First-principles data

SnGe$_3$Si$_6$ (space group I-4m2) / DFT-PBEsol / average volume per atom 22 Å³ per atom
TiCoSi (titanium cobalt silicide) (space group Pnma), -1% uniaxial strain along [100] / DFT-r2SCAN / average volume per atom 13 Å³ per atom
Cs$_4$Se$_2$TeS$_3$ (space group P1), P1 order with 75% unlike pairs / DFT-r2SCAN / average volume per atom 39 Å³ per atom
elemental bromine (Br) (space group I4/mmm) / rev-vdW-DF2 / average volume per atom 28 Å³ per atom [experiment: Br (Cmce): volume = 32.99 Å³/atom (170 K, diffraction)]
intermetallic Nb$_{11}$Ta (space group Cmmm), at 9 GPa / DFT-PBEsol / average volume per atom 17 Å³ per atom
intermetallic BaZn (space group Pnma) / SevenNet-l3i5 (machine-learned potential) (remark: doubtful: it relaxed to a cell whose proportions differ from the given one's by over 8%) / average volume per atom 36 Å³ per atom
Cd$_3$SnPb$_2$As$_3$Sb$_3$ (space group Cm) / SG4 / average volume per atom 32 Å³ per atom
In$_2$Ga$_2$AlSb$_5$ (indium gallium aluminum antimonide) (space group C222) / DFT-PBEsol (remark: doubtful: it relaxed to a cell whose proportions differ from the given one's by over 8%) / average volume per atom 31 Å³ per atom
intermetallic WNi$_5$PtCu$_5$ (space group Cm), at 2.5 GPa / DFT-r2SCAN / average volume per atom 12 Å³ per atom
Hf$_2$NbS$_3$Te$_3$ (space group P3m1) / r²SCAN+D3(BJ) / average volume per atom 25 Å³ per atom
cubic cesium lead trichloride (space group Pm-3m) / DFT-r2SCAN / average volume per atom 37 Å³ per atom [experiment: volume = 35.22 Å³/atom (diffraction)]
Zr2CoPtCu2In2 (space group P-4m2) / DFT-PBEsol / average volume per atom 16 Å³ per atom
MgCdZnHgS$_4$ (space group Pmm2) / AM05 / average volume per atom 23 Å³ per atom
Mg2HgZnS4 (space group Cm), -1.5% biaxial strain in the (010) plane / DFT-r2SCAN / average volume per atom 22 Å³ per atom
In$_4$S$_4$TeSe (space group Cm) / HSE06+D3 / average volume per atom 25 Å³ per atom
tetragonal gadolinium orthoniobate, +2.4% biaxial strain in the (001) plane / CHGNet 0.3.0 (machine-learned potential) / average volume per atom 14 Å³ per atom
beta-lead monoxide (space group Pbcm), at 1 GPa / r²SCAN+D3(BJ) / average volume per atom 19 Å³ per atom [experiment: PbO (Pbcm) at ambient pressure: volume = 19.30 Å³/atom (diffraction)]
B2 CoGa (space group Pm-3m), at 20 GPa / HISS / average volume per atom 10 Å³ per atom [experiment: CoGa (Pm-3m) at ambient pressure: volume = 11.92 Å³/atom (diffraction)]
intermetallic AgCu$_3$In$_3$ (space group I4mm) / MACE-MPA-0 (machine-learned potential) / average volume per atom 18 Å³ per atom
Al$_2$Ga$_2$S$_5$Se (space group C2), -1.5% biaxial strain in the (001) plane / DFT-r2SCAN / average volume per atom 18 Å³ per atom
β-O (space group R-3m) / HSE06+D3(BJ) / average volume per atom 19 Å³ per atom
UPdSb$_2$ (uranium palladium antimonide) (space group P4/nmm) / DFT-PBEsol (remark: not the ground state) / average volume per atom 22 Å³ per atom
Sr$_4$BaO$_5$ (strontium barium oxide) (space group I4/m) / rigid-ion Morse (force field) / average volume per atom 18 Å³ per atom
Mg$_4$S$_2$I$_3$Br (space group Cm) / r²SCAN+D3(BJ)-ATM / average volume per atom 26 Å³ per atom
Si$_2$H$_2$Cl$_4$ (space group P2$_1$/c) / r²SCAN+rVV10 / average volume per atom 23 Å³ per atom
BaCu2Se2 (space group Pnma), +3% biaxial strain in the (001) plane / CHGNet 0.3.0 (machine-learned potential) / average volume per atom 23 Å³ per atom [experiment: unstrained BaCu2Se2 (Pnma): volume = 21.75 Å³/atom (diffraction)]
COSe (space group R3m), at 4 GPa / PET-OMAD-S+D3(BJ) (machine-learned potential) / average volume per atom 16 Å³ per atom
Nb$_5$Se$_4$ (niobium selenide) (space group I4/m), -1.5% uniaxial strain along [100] / DFT-PBEsol / average volume per atom 18 Å³ per atom
La4Al2O (space group I4/mmm) / HISS / average volume per atom 29 Å³ per atom
VMn$_2$Si (vanadium manganese silicide) (space group P4/mmm), +3% biaxial strain in the (001) plane / DFT-PBEsol / average volume per atom 11 Å³ per atom
K2SrBe2F8 (space group R-3m) / DFT-PBEsol / average volume per atom 13 Å³ per atom
PbMgZn$_2$Te$_4$ (lead magnesium zinc telluride) (space group P3m1) / DFT-PBEsol / average volume per atom 33 Å³ per atom